Calculated properties

According to DFT (PBEsol), SrRhSi6 (space group P4/mmm, #123) (remark: without LO-TO splitting) has a top optical phonon of 447 cm-1. According to DFT (PBEsol), Ba2MgF6 (space group I4/mmm, #139) (biaxial ε∥ = +1.5%, (001) plane) (remark: without LO-TO splitting) has a top optical phonon of 552 cm-1. At the DFT (PBEsol) level, SnSiC (space group P-3m1, #164) (using the GeSiC cell parameters) (remark: without LO-TO splitting) shows a top optical phonon of 1012 cm-1. At the DFT (PBEsol) level, LiInRuH6 (space group P312, #149) (remark: without LO-TO splitting) shows a top optical phonon of 1953 cm-1. According to DFT (r2SCAN), D022 TaNi3 (remark: without LO-TO splitting) has a top optical phonon of 254 cm-1. According to DFT (r2SCAN), Ti4IrAg (space group P4/mmm, #123) (remark: without LO-TO splitting) has a top optical phonon of 348 cm-1. At the r2SCAN+rVV10 level, InSiTe3 (space group C2/m, #12) (remark: without LO-TO splitting) shows a top optical phonon of 484 cm-1. At the r2SCAN+D3(BJ) level, ordered Sn0.5Ge0.5Se2 (space group C2/m, #12) (biaxial ε∥ = -0.75%, (100) plane) (remark: without LO-TO splitting) shows a top optical phonon of 277 cm-1. According to AM05+U, Cs2SrMgBr6 (space group Fm-3m, #225) (remark: without LO-TO splitting) has a top optical phonon of 215 cm-1. According to HISS, B19 MoRh (space group Pmma, #51) (uniaxial strain ∥ [010]: +2.4%, transverse dimensions constant) (remark: without LO-TO splitting) has a top optical phonon of 223 cm-1. According to HSE03, ZnPd2Cu (space group Fm-3m, #225) (biaxial ε∥ = -0.8%, (110) plane) (remark: without LO-TO splitting) has a top optical phonon of 216 cm-1. According to DFT (r2SCAN), Zr3Au3Cu2 (space group P-62m, #189) (remark: without LO-TO splitting) has a top optical phonon of 218 cm-1. At the hybrid DFT (HSE06) level, RbBr3 (space group P-1) (remark: without LO-TO splitting) shows a top optical phonon of 168 cm-1. According to hybrid DFT (HSE06), Mg2Pd2Ga (space group Immm, #71) (remark: without LO-TO splitting) has a top optical phonon of 286 cm-1. At the hybrid DFT (HSE06) level, Mo3Rh2Pt (space group P-6m2) (remark: without LO-TO splitting) shows a top optical phonon of 219 cm-1. In the lab, unstrained FeGe (cubic B20, P213) shows a highest zone-centre phonon of 290 cm⁻¹ (single crystal, far-infrared reflectivity). At the PET-OMat-S (machine-learned potential) level, B35 FeGe (uniaxial strain ε = -3.6% along [1-100]) (remark: without LO-TO splitting) shows a top optical phonon of 332 cm-1.